KCaLaH6 (P-6) by DFT-r2SCAN => formation enthalpy -0.58 eV atom⁻¹
CsCo₂F₇ (P2/c, no. 13) by r²SCAN+U => formation enthalpy -2.36 eV atom⁻¹
Tl₂SiCl₆ (P3̄m1, no. 164) by r²SCAN+rVV10 => formation enthalpy -1.31 eV atom⁻¹
Fe₅CoPd₂ (R3̄m, no. 166) by DFT-r2SCAN => formation enthalpy -0.01 eV atom⁻¹
Rb2Ag2GeS4 (Fddd) by r²SCAN+rVV10 => formation enthalpy -0.80 eV atom⁻¹
LiZnAl₄Sb₅ (I4̄, no. 82) by DFT-r2SCAN => formation enthalpy -0.29 eV atom⁻¹
Rb₄Sn₉ (I4mm, no. 107) by DFT-r2SCAN => formation enthalpy -0.26 eV atom⁻¹
BaCdPb (P63/mmc) by DFT-r2SCAN => formation enthalpy -0.60 eV atom⁻¹
NaLi5F6 (C2/m) by DFT-HSE06 => formation enthalpy -2.99 eV atom⁻¹
CaRu₂Os₂B₄ (P4̄m2, no. 115) by DFT-PBE => formation enthalpy -0.22 eV atom⁻¹
Tb₂AgTl (P4/mmm, no. 123) by DFT-r2SCAN => formation enthalpy -0.41 eV atom⁻¹
Ni₃Pt₅O₁₂ (Immm, no. 71) by r²SCAN+U => formation enthalpy -0.86 eV atom⁻¹
Be₃H₄Cl₂ (P1, no. 1) by DFT-HSE06 => formation enthalpy -0.52 eV atom⁻¹
Cu2ZnSnS4 (Pm) by DFT-r2SCAN => formation enthalpy -0.49 eV atom⁻¹; vs measured: Cu2ZnSnS4 (I-4): formation enthalpy -468 kJ/mol (at 298 K, by reaction calorimetry from simple sulphides)
KSnBr3 (P213) by DFT-r2SCAN => formation enthalpy -1.29 eV atom⁻¹
YMnGe (P63/mmc) by DFT-r2SCAN => formation enthalpy -0.58 eV atom⁻¹
HfNi4B (P6/mmm) by DFT-r2SCAN => formation enthalpy -0.44 eV atom⁻¹
BaLuCuSeS₂ (Cmcm, no. 63) by DFT-HSE06 => formation enthalpy -1.84 eV atom⁻¹
Cd₃GaSb₃ (Cm, no. 8) by r²SCAN+rVV10 => formation enthalpy 0.03 eV atom⁻¹
BaSrScNbO₆ (R3, no. 146) by DFT-HSE06 => formation enthalpy -3.23 eV atom⁻¹
LaCuSeS (Pnma) by DFT-PBE => formation enthalpy -1.37 eV atom⁻¹
Sr₂HfTiO₆ (R3̄, no. 148) by r²SCANh => formation enthalpy -3.56 eV atom⁻¹
Rb2Si3Cl14 (P-42m) by r²SCAN+rVV10 => formation enthalpy -1.60 eV atom⁻¹
MnHfO₂F₂ (I4₁md, no. 109) by r²SCAN+U => formation enthalpy -3.38 eV atom⁻¹